Computed values

[PET-OMAD-S (machine-learned potential)] Ga5Al3Bi8 in Amm2, orthorhombic: shear modulus (Hill average) = 18.18 GPa, Young's modulus (Hill average) = 47.41 GPa, Poisson's ratio (Hill average) = 0.304, longitudinal speed of sound in a polycrystal = 3.070 km/s, transverse speed of sound in a polycrystal = 1.629 km/s, elastic Debye temperature = 171.0 K
[vdW-DF-cx] Lu2AlNbO7 in Cm, monoclinic, ε_biax = +0.8% in the (001) plane: volume = 14.3 Å³ per atom
[optB88-vdW+U] CdNi2Br6 in P-31m, trigonal (remark: doubtful): hole mass (harmonic mean over directions) = 1.011 m_e
[DFT-r2SCAN] LiAlS2 in I-42d, tetragonal: mean electron effective mass = 0.42 electron masses
[DFT-r2SCAN] PdAu2Sn4 in R-3m, rhombohedral, keeping the PdAu2In4 lattice: density of states within about 0.2 eV of the Fermi level = 0.382 states/eV per atom
[rev-vdW-DF2] ZrPo in P63/mmc: volume = 26.7 Å³ per atom [experimental value: volume = 24.30 Å³/atom (diffraction)]
[optB88-vdW+SOC] Ta3FeCo7Sn in R3m, rhombohedral: density of states within about 0.4 eV of the Fermi level = 1.282 states/eV per atom, largest spin moment on one atom = 1.499 μB, largest orbital moment on one atom, in size = 0.105 μB
[LAK] Sb2O5 in Pbam (remark: doubtful: it includes the strain energy of another functional's geometry): formation energy = -1.54 eV per atom [experimental value: Sb2O5 (cubic): formation enthalpy = -234.4 kcal/mol (298 K)]